Simulation summary

When shandite-type Sn2Co3S2 is calculated with GGA-PBE, the lattice parameter along the a axis is 5.387 Å and the c-axis length is 13.16 Å. Measurements on it find a = 5.368 Å (rhombohedral).

When V_Al[0] in AlGa3N4 (Amm2) (32-atom host supercell) is calculated with SCAN (remark: doubtful), the total magnetization of the cell is 2.999 Bohr magnetons.

We ran DFT-LDA on a two-dimensional structure of 2H-WS2 (P6_3/mmc) (2 ML) and found that its energy of cleavage is 0.2 J/m2.

We ran GGA-PBEsol on S_Br (site 2 of 2) in Ba4GeBr4 (P-43m) (12.5% S-doped) and found that its lattice parameter along the a axis is 7.414 Å, its average of the 4 shortest interatomic distances from the doping site is 2.974 Å and its per-atom volume change ΔV/V0 is -0.651 %.

When Se_W[0] (next to 6 Se) in Mo2W2SSe7 (P3m1) (pure-element reservoirs, 36-atom supercell) is calculated with PBE+D3(BJ), the E_form is 4.7 eV.

We ran GGA-PBEsol on a neutral Sb-on-As antisite in In4Sb3As (P-43m) (32-atom cell) and found that its theoretical highest occupied to lowest unoccupied eigenvalue gap is 0.000 eV.

We ran HSE06@PBE on the (110) ZnSe surface (slab thickness = 8.1 Å) and found that its IP is 6.4 eV. As measured, it has an ionisation energy of 6.82 eV ((110) face, photothreshold).

When Ga_Pb in α-PbO (P4/nmm) (site fraction 1/16) is calculated with PET-OMat-S (machine-learned potential) (remark: doubtful: it includes the strain energy of another functional's geometry), the ΔE_sub is 0.3 eV.

When the (010) fergusonite NbLaO4 surface (slab thickness = 5.7 Å) is calculated with HSE06@PBE, the IP is 8.0 eV.

We ran GGA-PBEsol on HfZrGe2O8 (I-4) (remark: doubtful: it includes the strain energy of another functional's geometry) and found that its formation energy from the elements is -2.7 eV/atom.

When a two-dimensional structure of BiSbS3 (R3m) (3 ML) is calculated with PBE+D3(BJ), the theoretical E_gap is 0.5 eV.

We ran GGA-PBE on Ge substituting for As (site 1 of 3) in Al5PAs3Sb (R3m) (1 in 12) and found that its theoretical largest spacing between adjacent energy levels near the Fermi level is 0.622 eV and its theoretical highest occupied to lowest unoccupied eigenvalue gap is 0.000 eV.

When the (100) surface of NiAl (C2/m) (5.3 Å film) is calculated with GGA-PBEsol, the near-Fermi-level density of states (DOS, window half-width ≈ 0.2 eV) is 0.701 states/eV per atom.

We ran r²SCAN on theta-Ga2Cu and found that its near-Fermi-level density of states (DOS, window half-width ≈ 0.4 eV) is 0.217 states/eV per atom.

We ran vdW-DF-C09 on ε-InSe (P-6m2) and found that its theoretical largest spacing between adjacent energy levels near the Fermi level is 0.234 eV and its theoretical highest occupied to lowest unoccupied eigenvalue gap is 0.234 eV. In experiments on it, the band gap is 1.31 eV (4 K, near-band-edge photoluminescence peak).

We ran HSE on the (100) surface of RuNiSi2 (Pmn21) (4.5 Å film) and found that its WF is 4.6 eV.